Simulation summary

Al3GaAs4 with a thickness of 1 µm and a doping concentration of 1 × 10¹⁵ cm⁻³ by VASP (mBJ) -> breakdown voltage 46.2 V, electrons' ionisation threshold 3.36 eV
ReSi2 in I4/mmm by DFT-r2SCAN -> volume 13.0 Å³ per atom; vs measured: volume 12.58 Å³/atom (diffraction)
indium tin bromide (In3SnBr5) in P-1 by r2SCAN+rVV10 -> volume 32.5 Å³ per atom
calcium zirconium sulfide (Ca2Zr3S8) in R-3m by DFT-PBEsol -> magnetic moment 0.00 μB per atom
zirconium aluminum antimonide (Zr2AlSb3) in P-4m2 by r2SCAN+rVV10 -> volume 22.5 Å³ per atom
FeGaO2Cl2 in P21 by r2SCAN+U+rVV10 -> volume 19.9 Å³ per atom
uranium titanium oxide (UTiO5) in Pbcm by r2SCAN+rVV10 -> density 6.57 g/cm³, energy above competing phases 121 meV/atom, cohesive energy 6.79 eV/atom
Pt2GeTe in P3m1 by DFT-r2SCAN -> magnetic moment 0.00 μB per atom
titanium germanide (Ti3Ge) in I-4 by DFT-r2SCAN -> formation energy -0.49 eV per atom
MoB2P4 in P6_3/mmc by DFT-r2SCAN -> volume 13.6 Å³ per atom
radium aluminum germanide (RaAl2Ge2) in P4/nmm by DFT-r2SCAN -> volume 24.0 Å³ per atom
sulfur defect in Al24Ga24N48 by VASP (PBEsol, Makov-Payne) -> (+/−) depth -0.747 eV, correlation energy U 1.58 eV, optical ionisation energy -0.180 eV
Lu-Ga compound LuGa2 in Imma by DFT-PBEsol -> volume 18.6 Å³ per atom
La-Cu-In compound LaCu2In in Fm-3m, (1 1 1) face by DFT-PBE -> surface energy 0.99 J/m²
alpha-uranium trioxide in P-3m1, (10-10) face by r2SCAN+rVV10 -> surface energy 0.66 J/m²
Al4SiC4 in P6_3mc by DFT-r2SCAN -> volume 11.2 Å³ per atom; vs measured: volume 11.20 Å³/atom (298 K, diffraction)